DFT results

* Lu7Nb8VC16 (P-1): DFT (r2SCAN) volume 12.2 Å^3/atom
* ordered Zr0.5Ti0.5N (P4/mmm), neutral V_N center, N-rich: DFT (r2SCAN) E_f 2.98 eV
* zinc blende ZnSe: hybrid DFT (HSE06) calculated direct gap Eg^dir 2.47 eV [measured: band gap = 2.67 eV (cubic, 300 K)]
* rock salt scandium nitride, (100) surface: PET-MAD, on structures that it relaxed and DFT didn't (remark: on (100), O next to Sc, H to N) MLIP energy of adjacent coadsorbed H2O fragments (MLIP-relaxed structures) -1.11 eV
* V4GaSnC2 (P-6m2), neutral Vac_Ga center, Ga-rich: DFT (r2SCAN) E_f 2.36 eV
* MAX-phase niobium gallium carbide: DFT (r2SCAN) formation enthalpy -0.60 eV atom⁻¹
* Hf4TlC3 (P63/mmc): DFT (r2SCAN) rigidity modulus 125 GPa, tensile modulus 303 GPa
* KBS2 (R-3c), (0001) surface: DFT (r2SCAN) surface formation energy 0.20 J/m^2
* Sb3O4F (P21/c): r²SCAN+rVV10 magnetic moment per atom 0.00 μ_B/atom
* Na15Ge4 (I-43d), (110) surface: RPBE DFT-RPBE adsorption energy Ead of molecularly adsorbed NH3 -0.47 eV
* Sc3As2 (Pnma): DFT (r2SCAN) mass density 4.60 g/cc, formation energy ΔEcp relative to the most competing phases 9 meV/atom, cohesive energy of the solid 4.88 eV atom⁻¹, D(EF) 0.64 per eV per atom
* SrAg2SiS4 (I222): evGW0 calculated energy band gap 2.07 eV [measured: SrAg2SiS4 (tetragonal, I-42m): band gap = 2.08 eV]
* KBaBiWO6 (F-43m): DD-r²SCANH with spin-orbit coupling energy by which the lowest direct gap exceeds the band gap with the DD-r2SCANH functional 0.00 eV
* BaVN2 (P4/nmm), no spin: r²SCAN+rVV10 formation enthalpy -1.19 eV atom⁻¹
* Ti4Zn2O (C2/m), (20-3) surface: DFT-PBEsol work function φ 3.78 eV
* ordered Fe3Sn0.9375Ge0.0625 (Fmm2): DFT (r2SCAN) volume 14.0 Å^3/atom
* La3AlC (Pm-3m), (211) surface: r²SCAN+rVV10 surface formation energy 1.00 J/m^2
* Pd8Se (I4/mmm), (211) surface: DFT (r2SCAN) work function φ 4.91 eV
* ordered Cd0.2Zn0.8S (P63mc), (10-10) surface: DFT (r2SCAN) surface formation energy 0.43 J/m^2
* Ti3SnO (Cmcm), (130) surface: PET-MAD ΔE_ads of undissociated NH3 (relaxed and computed with an ML potential) -1.13 eV
* Pd7Se2 (P21/c), compare: mixture: RPBE volume V from the Hammer–Hansen–Nørskov functional (RPBE) 16.64 Å^3/atom, formation energy computed using the RPBE functional -0.124 eV atom⁻¹ [measured: volume = 15.46 Å³/atom (diffraction)]
* SrSn2O3 (Pcca): DD-RSH-CAM with spin-orbit coupling offset of the lowest direct gap above the band gap calculated with DD-RSH-CAM 0.34 eV
* LuMoO4 (C2/c), (11-1) surface: DFT (r2SCAN) surface formation energy 1.17 J/m^2
* HfSn15H64 (P1): rev-vdW-DF2 volume 15.6 Å^3/atom